First-principles data

Heusler SnTiRu2 (using the Ru2FeSn cell parameters) was studied in DFT (r2SCAN), where its bulk modulus equals 267 GPa.
H2SeO3 in P1, No. 1 (pressurized to 4 GPa) was studied in rev-vdW-DF2, where its volume equals 9.4 Å³/atom.
Ti2PbSrO6 in P4/mmm, No. 123 was studied in SevenNet-0 (machine-learned potential), where its volume equals 12.4 Å³/atom.
Within r2SCAN+D4, chlorargyrite (AgCl) (+3% strain applied along the [001] axis) is found to have a volume of 21.2 Å³/atom. In the lab, unstrained AgCl (Fm-3m) shows a volume of 21.33 Å³/atom (diffraction).